DFT results

Within DFT (PBEsol), AlGa$_2$N$_4$Y in I$\bar{4}$, tetragonal (+1.6% axial strain in the [001] direction) is found to have a hole effective mass (harmonic mean over directions) of 1.793 m_0, an energy difference ΔE with respect to the unstrained lattice of 0.747 meV per atom and a uniaxial tensile stress (negative in compression) of 1.277 GPa.
GeSSe in P3m1 was studied in DFT (r2SCAN) (remark: doubtful: the gap is so narrow that the bands may be inverted), where its hole effective mass (harmonic mean over directions) equals 0.490 m_0.
Ba$_2$O$_6$TiZr in P4/mmm, tetragonal (under biaxial strain of -0.75% in the (001) plane) was studied in DFT (PBE) (remark: doubtful), where its hole effective mass (harmonic mean over directions) equals 1.250 m_0.
Within PBE+D3(BJ), HfZrCl8 in P2 (+1.5% biaxial strain in the (001) plane) (remark: doubtful) is found to have a hole effective mass (harmonic mean over directions) of 2.160 m_0.
Within SCAN, AlLaO$_6$PbTi in P4/nmm, tetragonal is found to have a hole effective mass (harmonic mean over directions) of 0.971 m_0.
Within DFT (r2SCAN), ZrSiO4 in F-43m (remark: doubtful) is found to have a hole effective mass (harmonic mean over directions) of 2.123 m_0.
Hf$_2$O$_8$SiSn in I$\bar{4}$m2, tetragonal was studied in DFT (PBEsol) (remark: doubtful), where its hole effective mass (harmonic mean over directions) equals 3.892 m_0.
Experiment gives unstrained CuMnO2 (triclinic low-temperature crednerite (C-1 setting), P-1) an ordered moment of 3.03 μB (for Mn, 4 K, neutron powder diffraction). CuMnO2 in P-1 (+2.4% biaxial strain in the (100) plane) was studied in vdW-DF-cx, where its hole effective mass (harmonic mean over directions) equals 1.828 m_0, its maximum spin magnetic moment on a single atom equals 3.495 μ_B, its energy difference ΔE with respect to the unstrained lattice equals 8.307 meV per atom and its average in-plane normal stress (+ tensile, − compressive) equals 4.984 GPa.
Within DFT (PBE), BiNaO$_2$ in R$\bar{3}$m, rhombohedral is found to have a hole effective mass (harmonic mean over directions) of 2.700 m_0.
ordered Ge$_{0.2}$Si$_{0.8}$C in R3m, rhombohedral was studied in DFT (PBE), where its hole effective mass (harmonic mean over directions) equals 0.589 m_0.
O$_4$ScTa in P$\bar{4}$m2, tetragonal was studied in DFT (PBEsol), where its hole effective mass (harmonic mean over directions) equals 1.191 m_0.
Within DFT (PBE), Mg$_2$S$_3$SeZn$_2$ in P3m1, trigonal is found to have a hole effective mass (harmonic mean over directions) of 0.433 m_0.
Within DFT (LDA), a 2D sheet of GeTe is found to have a hole effective mass (harmonic mean over directions) of 0.086 m_0 and a mean 2D Young's modulus of 52.29 N/m.
Within GLLB-SC, ordered In$_{0.5}$Ga$_{0.5}$N in Cm, monoclinic (-1% axial strain in the [010] direction) is found to have a hole effective mass (harmonic mean over directions) of 0.326 m_0.
Within DFT (PBEsol), BNaS$_2$ in P2$_1$/c, monoclinic (under biaxial strain of +2.25% in the (001) plane) is found to have a hole effective mass (harmonic mean over directions) of 0.747 m_0, an energy difference ΔE with respect to the unstrained lattice of 2.604 meV per atom and an average in-plane normal stress (+ tensile, − compressive) of 0.844 GPa.
ordered Cd$_{0.5}$Mg$_{0.5}$O in R$\bar{3}$m, rhombohedral was studied in PW91 (remark: doubtful), where its hole effective mass (harmonic mean over directions) equals 1.268 m_0.
Within DFT (PBE), Li2TiMoO6 in Pmm2 (remark: doubtful) is found to have a hole effective mass (harmonic mean over directions) of 1.863 m_0.
B$_2$MgO$_6$Sr$_2$ in C2/m, monoclinic (under biaxial strain of +0.75% in the (010) plane) was studied in DFT (PBE) (remark: doubtful), where its hole effective mass (harmonic mean over directions) equals 2.304 m_0.
Ba$_2$O$_6$ScTa in Pmm2, orthorhombic was studied in DFT (PBEsol) (remark: doubtful), where its hole effective mass (harmonic mean over directions) equals 1.600 m_0.
pyrochlore Ca$_2$O$_7$Ta$_2$ (under biaxial strain of +0.75% in the (111) plane) was studied in DFT (PBEsol), where its hole effective mass (harmonic mean over directions) equals 1.587 m_0, its energy difference ΔE with respect to the unstrained lattice equals 1.321 meV per atom and its average in-plane normal stress (+ tensile, − compressive) equals 2.516 GPa.
Within r²SCAN+D3(BJ), Al3P2As in Imm2 is found to have a hole effective mass (harmonic mean over directions) of 0.337 m_0.
O$_3$SnZr in P4mm, tetragonal was studied in DFT (LDA), where its hole effective mass (harmonic mean over directions) equals 0.529 m_0.
Within DFT (LDA), CdMgSSe in P3m1, trigonal (under biaxial strain of +1.5% in the (11$\bar{2}$0) plane) is found to have a hole effective mass (harmonic mean over directions) of 0.349 m_0.
Li16Sb2N8O in R-3 was studied in DFT (PBE), where its hole effective mass (harmonic mean over directions) equals 0.831 m_0.
Within PBE+D3(BJ), HgTiO2Cl2 in Pmm2 is found to have a hole effective mass (harmonic mean over directions) of 0.794 m_0.
Within rev-vdW-DF2, Ga2PF in R3m is found to have a hole effective mass (harmonic mean over directions) of 0.105 m_0.
O$_{10}$Ta$_3$V in Pm, monoclinic (under biaxial strain of +1% in the (001) plane) was studied in DFT (PBE) (remark: doubtful), where its hole effective mass (harmonic mean over directions) equals 3.023 m_0.
Within rev-vdW-DF2, PdBrCl in Cc (+1% uniaxial strain along [100]) is found to have a hole effective mass (harmonic mean over directions) of 1.826 m_0, an energy difference ΔE with respect to the unstrained lattice of 0.095 meV per atom and a uniaxial tensile stress (negative in compression) of 0.235 GPa.
Within DFT (PBE), BaLiLuO$_6$Te in F$\bar{4}$3m, cubic (remark: doubtful) is found to have a hole effective mass (harmonic mean over directions) of 1.071 m_0.
Within DFT (r2SCAN), Al$_2$Ga$_2$O$_8$Sn in C2/m, monoclinic (remark: doubtful) is found to have a hole effective mass (harmonic mean over directions) of 3.405 m_0.
Within DFT (PBEsol), AlIn$_2$N$_3$ in P$\bar{3}$m1, trigonal (remark: doubtful) is found to have a hole effective mass (harmonic mean over directions) of 0.664 m_0.
Ge2Si in I-4m2 (-1% biaxial strain in the (110) plane) was studied in DFT (LDA) (remark: doubtful: the gap is so narrow that the bands may be inverted), where its hole effective mass (harmonic mean over directions) equals 0.117 m_0.